{"formula": "P2S2Te", "sg": "I4/mmm", "xc": "HSE06", "calculated band gap [eV]": 0.00}
{"formula": "Mg3BN3", "sg": "P4/mmm", "case": "-0.75% (100) biaxial strain", "xc": "evGW@r2SCAN", "calculated band gap [eV]": 1.95}
{"formula": "C24H12", "sg": "P21/c", "case": "at 6 GPa", "xc": "LDA", "calculated band gap [eV]": 2.02, "lab value": "C24H12 (P21/c): optical gap = 2.8 eV (film, 100 nm, electron energy-loss spectroscopy)"}
{"formula": "Ti2ZrS", "sg": "Cmcm", "xc": "GGA-PBEsol", "calculated band gap [eV]": 0.00}
{"formula": "Sn2TaSe4Te2", "sg": "P3m1", "xc": "rev-vdW-DF2", "calculated band gap [eV]": 0.00}
{"formula": "Na2CuAsO4", "sg": "P1", "case": "on the lattice of Ag2CuAsO4", "xc": "MS2", "calculated band gap [eV]": 0.70}
{"formula": "TiLi2Br6", "sg": "P-31m", "xc": "HSE06+D3", "calculated band gap [eV]": 2.79}
{"formula": "rock-salt YSe", "sg": "Fm-3m", "xc": "GW (G0W0@PBE)", "calculated band gap [eV]": 0.00, "lab value": "band gap = 0 eV (a metal, no gap)"}
{"formula": "gamma-TeO2", "case": "ε_[001] = +2%, uniaxial", "xc": "HSE06", "calculated band gap [eV]": 4.29, "lab value": "unstrained TeO2 (P41212): band gap = 3.58 eV (powder, 295 K, diffuse reflectance)"}
{"formula": "AgLiIn2Te4", "sg": "Aem2", "xc": "revM06", "calculated band gap [eV]": 2.25}
{"formula": "Ru3WZr2Si3", "sg": "Amm2", "case": "+3% (001) biaxial strain", "xc": "SG4", "calculated band gap [eV]": 0.00}
{"formula": "Sn2Ge2SeTe3", "sg": "Pm", "case": "ε_[010] = -0.8%, uniaxial", "xc": "r2SCAN0", "calculated band gap [eV]": 1.49}
{"formula": "Sc2LiCu2", "sg": "I4/mmm", "case": "on the lattice of Sc2PtCu2", "xc": "HSE06", "calculated band gap [eV]": 0.00}
{"formula": "HfS3", "sg": "Cmcm", "case": "biaxially strained by +2% in the (010) plane, cell otherwise fixed", "xc": "HSE06+D3", "calculated band gap [eV]": 1.91, "lab value": "unstrained HfS3 (ZrSe3 type, P21/m): optical gap = 2.8 eV (optical absorption)"}
{"formula": "CrSb2Se6", "sg": "R3", "xc": "r²SCAN", "calculated band gap [eV]": 0.00}
{"formula": "spinel Ga2ZnO4", "sg": "Fd-3m", "case": "ε_[001] = +1.6%, uniaxial", "xc": "RS-DDH", "calculated band gap [eV]": 4.88}